With hybrid DFT (HSE06), we obtain for SnNiPd (#129) a calculated band gap of 0.00 eV. As measured, KTaO3 (Pm-3m) has a volume of 12.69 Å³/atom (298 K, diffraction). With hybrid DFT (HSE06), we obtain for KTaO3 (Pm-3m) (started as P4mm) an average volume per atom of 12.7 Å³ per atom. Calculations on VBaI4 (#10) (parallel spin alignment) with rMS-RPBEl yield a calculated band gap of 1.83 eV. With DFT (r2SCAN), we obtain for GaInFe6B (#174) (ferromagnetically ordered) a formation energy from the elements of -0.02 eV atom⁻¹.